r2SCAN0 gives CsRb2LuCl6 (space group Fm-3m) a calculated electronic band gap of 6.87 eV.

DFT-HSE06 gives AsS3 (space group C2) a calculated electronic band gap of 2.91 eV.

r2SCAN+rVV10 predicts that NbMoTe3I (space group P3m1) has a calculated electronic band gap of 0.40 eV.

DFT-HSE06 gives RbLa2CuS6 (space group C2/c) a calculated electronic band gap of 2.38 eV.

DFT-r2SCAN gives Al2IrO6 (space group P42/mnm) a calculated electronic band gap of 0.00 eV.

DFT-r2SCAN predicts that Sr3Cu2Fe2O5S2 (space group I4/mmm) has a calculated electronic band gap of 0.88 eV.

DFT-HSE06 predicts that RbCuTe (space group P63/mmc) has a calculated electronic band gap of 1.59 eV.

DFT-HSE06 predicts that SrCd2TeO6 (space group P-1) has a calculated electronic band gap of 2.77 eV.

In the lab, LiMgN (alloy, Fm-3m) shows a band gap of 3.2 eV (photoacoustic spectroscopy). an optimally tuned hybrid predicts that LiMgN (space group P42/mmc) has a calculated electronic band gap of 4.09 eV.

DFT-r2SCAN predicts that Li4CrO4 (space group Cmcm) has a calculated electronic band gap of 1.80 eV.

r2SCAN+rVV10 predicts that Cs2PdPb4 (space group I4/mcm) has a calculated electronic band gap of 0.00 eV.

DFT-PBE predicts that BeP2O6 (space group I-42m) has a calculated electronic band gap of 6.00 eV.

an optimally tuned hybrid with spin-orbit coupling predicts that Sr4PbO5 (space group P21/m) has a calculated electronic band gap of 4.25 eV.

r2SCAN+rVV10 predicts that GeF2 (space group P213) has a calculated electronic band gap of 4.66 eV.

In experiments on HfSiO4 (amorphous), the band gap is 6.0 eV. DD-RSH-CAM with spin-orbit coupling gives HfSiO4 (space group I41/amd) a calculated electronic band gap of 8.94 eV.

DFT-PBE gives Cd5Au2I10Br2 (space group C2) a calculated electronic band gap of 2.87 eV.

HSEsol predicts that Cu2Mg2Se2S (space group R-3m) has a calculated electronic band gap of 1.99 eV.

DFT-HSE06 gives LuScF6 (space group Fm-3m) a calculated electronic band gap of 9.43 eV.

Measurements on LaTiO3 (Pnma) find a band gap of 0.2 eV (orthorhombic perovskite, Mott gap). r2SCAN+U gives orthorhombic LaTiO3 (space group Pnma) a calculated electronic band gap of 1.05 eV.

DFT-PBE predicts that Eu2RhIr (space group Amm2) has a calculated electronic band gap of 0.00 eV.

DFT-r2SCAN gives LiBiPoI2 (space group R3m) a calculated electronic band gap of 1.18 eV.

DFT-r2SCAN gives Li4CrS2Br3 (space group P-3m1) a calculated electronic band gap of 2.00 eV.

DFT-HSE06 predicts that TlSrPbTaO6 (space group R3) has a calculated electronic band gap of 3.19 eV.

DFT-HSE06 gives CsCuSnAs2 (space group I-4m2) a calculated electronic band gap of 0.00 eV.

DFT-HSE06 predicts that Ru2HfGe (space group Fm-3m) has a calculated electronic band gap of 0.52 eV.

DFT-HSE06 gives TlAgS (space group P4/nmm) a calculated electronic band gap of 1.22 eV.

rev-vdW-DF2 predicts that S2O3Cl4 (space group P1) has a calculated electronic band gap of 2.26 eV.

DFT-HSE06 gives TlAlSBr2 (space group P21) a calculated electronic band gap of 3.83 eV.

DFT-r2SCAN predicts that Sr2Pd2Ge (space group Fdd2) has a calculated electronic band gap of 0.00 eV.

DFT-r2SCAN predicts that Cs3Cu3P2 (space group R-3m) has a calculated electronic band gap of 1.29 eV.

DFT-HSE06 gives Li4ThGeN4 (space group P21/m) a calculated electronic band gap of 2.80 eV.

DFT-r2SCAN gives Li4HgS3 (space group P4/mmm) a calculated electronic band gap of 2.65 eV.